Computed values

LaTaO₄ in I4₁/a / r2SCAN+D3(BJ)-ATM / E_form -3.5 eV/atom
Ta₂NbIrNi₂ in I4mm / DFT (LDA) / E_form -0.3 eV/atom
AgHg₂InSe₄ in I4̄2m / MACE-MPA-0+D3(BJ) (machine-learned potential) / E_form -0.3 eV/atom
CuIn₄ in Pm3̄m / DFT (LDA) (remark: doubtful: it includes the strain energy of another functional's geometry) / E_form 0.2 eV/atom
LuNbSe₄ in C2/c / LAK (remark: doubtful: it includes the strain energy of another functional's geometry) / E_form -1.1 eV/atom
ordered HgS₀.₄Se₀.₆ in R3m / PET-OMAD-S (machine-learned potential) / E_form -0.2 eV/atom
famatinite Cu3SbS4 in I-42m / r2SCAN+D4 / E_form -0.4 eV/atom [experiment: formation enthalpy = -200 kJ/mol (298 K, EMF)]
HgZn₂SSe₂ in Cm / r2SCAN+D3(BJ)-ATM / E_form -0.7 eV/atom
SrAg₂GaGe in Imm2 / DFT (PBEsol) / E_form -0.3 eV/atom
HfPtSi in P6̄2m / MACE-MPA-0 (machine-learned potential) / E_form -1.0 eV/atom
Bi₂Te₃ in R3m / r2SCAN+rVV10 (remark: doubtful: it includes the strain energy of another functional's geometry) / E_form -0.3 eV/atom [experiment: Bi2Te3 (R-3m): formation enthalpy = -78.24 kJ/mol (298 K)]
SeP₂O₆F₂ in P3̄ / LAK (remark: doubtful: it includes the strain energy of another functional's geometry) / E_form -1.9 eV/atom
Al2Ga3N3O3 in Pmm2 / DFT (PBEsol) / E_form -1.5 eV/atom
In₄Sn₄Bi₃Sb in P4̄3m / DFT (PBEsol) / E_form 0.1 eV/atom
Na₂YLiI₅Br in P1 / PET-OMat-S (machine-learned potential) / E_form -1.5 eV/atom
Y4PAsBiSb in P2/m / DFT (PBEsol) / E_form -1.3 eV/atom
In₃SbTe₂ in P3̄m1 / DFT (r2SCAN) / E_form -0.3 eV/atom
In2Sn in P63/mmc / MACE-MPA-0 (machine-learned potential) / E_form 0.0 eV/atom
W₂Cr₃Si in Amm2 / DFT (PBEsol) / E_form 0.0 eV/atom
AgRuGa in Pmmm / DFT (PBEsol) / E_form 0.2 eV/atom
AuAlS2 in R-3m / PET-OMat-S+D3(BJ) (machine-learned potential) / E_form -0.8 eV/atom
ordered RbTa₀.₇₅Nb₀.₂₅O₃ in Im3̄m / DFT (LDA) / E_form -2.9 eV/atom
SnTeS₄ in P2/m / rVV10 / E_form -0.3 eV/atom
KCdF2Br in P4/mmm / DFT (LDA) / E_form -2.1 eV/atom
Cu₃Al₂ in I4/mmm / hybrid DFT (HSE06) (remark: doubtful: it includes the strain energy of another functional's geometry) / E_form -0.2 eV/atom [experiment: Cu3Al2 (phase not stated): formation enthalpy = -0.227 eV/atom (298 K)]
Ta3Nb3C4 in Amm2 / mBEEF / E_form -0.2 eV/atom
Ga4P3Sb in I-42m / BEEF-vdW / E_form -0.3 eV/atom
H₂Cd₂O₃ in P3̄m1 / HSE06+D3(BJ) / E_form -1.1 eV/atom
Ni₂CuAl in P4/mmm / WC / E_form -0.4 eV/atom [experiment: Ni2CuAl (alloy, Pm-3m): formation enthalpy = -155.6 kJ/mol (high-temperature direct reaction calorimetry)]
Na2HOCl in P21/m / PBEsol+D3 / E_form -1.8 eV/atom
NiZnGe in Imma / DFT (r2SCAN) / E_form -0.1 eV/atom
SrMg₂Ag₃ in P6/mmm / TM (remark: doubtful: it includes the strain energy of another functional's geometry) / E_form -0.1 eV/atom